{"compound": "α-quartz SiO2", "space_group": "P3221", "system": "+2.25% shear strain between [1-100] and [0001]", "method": "non-SCC DFTB (tight binding)", "remark": "without LO-TO splitting", "highest-frequency Γ mode without LO–TO splitting [cm-1]": 1188, "expt.": "unstrained SiO2 (P3221): highest zone-centre phonon 1157 cm⁻¹ (1.5 K, infrared reflectivity fit)"}
{"compound": "Rb₂GeF₆", "space_group": "Fm3̄m", "system": "with the lattice vectors of Cs₂GeF₆", "method": "optB88-vdW", "theoretical band-gap energy [eV]": 6.0}